Simulation summary

PBE+D3(BJ) run on PbSi4C7 in P-6, +0.75% uniaxial strain along [1-100] (remark: doubtful: the gap is so narrow that the bands may be inverted) finished: direction-averaged hole mass mh (harmonic mean) = 0.103 mₑ
DFT-PBEsol run on zirconium germanate in Cmmm finished: V/N = 11.1 A^3/atom [measured: ZrGeO4 (I41/a): volume 10.41 Å³/atom (diffraction)]
DFT-PBE run on Re3WS4Se4, two-dimensional (2D) nanosheet finished: N(E) within ~0.2 eV of EF = 0.335 states/eV per atom
DFT-r2SCAN run on GeSi7 in P-43m finished: νH = 0.210, Vickers hardness predicted by an empirical model = 10.23 GPa, longitudinal acoustic velocity (polycrystalline average) = 8.213 km/s, isotropic aggregate VS = 4.974 km/s, Debye temperature from elastic constants = 599.0 K
MACE-MPA-0 (machine-learned potential) run on InAuSb2 in P3m1 finished: elastic stiffness coefficient c44 = 5.64 GPa
TPSS run on tin in P63/mmc finished: N(E) within ~0.2 eV of EF = 0.046 states/eV per atom
PET-OMat-S (machine-learned potential) run on WMoN2 in P3m1 finished: elastic stiffness coefficient c44 = 42.22 GPa, νH = 0.393, longitudinal acoustic velocity (polycrystalline average) = 5.832 km/s, isotropic aggregate VS = 2.449 km/s, Debye temperature from elastic constants = 361.6 K
rVV10 run on Ge2C3 in R3m, (0001) plane strained biaxially by -2% finished: N(E) within ~0.2 eV of EF = 0.152 states/eV per atom, total energy per atom referenced to zero strain = 10.24 meV/atom, average in-plane stress (σxx + σyy)/2 (tensile > 0) = -7.728 GPa
DFT-PBEsol run on alpha-quartz SiO2 in P3221, +1.5% uniaxial strain along [1-100] finished: theoretical lowest direct band-gap energy E_dir = 5.955 eV [measured: unstrained SiO2 (P42/mnm): optical gap 8.75 eV (single crystal, 290 K, optical absorption threshold)]
BLYP+SOC run on Ge5Sn3 in P3m1 finished: V/N = 30.7 A^3/atom
DFT (LDA) run on Na2CdSe2O6 in R-3m finished: V/N = 14.0 A^3/atom
DFT-PBE run on L12 MnZn3 in Pm-3m, spins alternating (111) planes finished: net magnetic moment μ = 0.00 μB/atom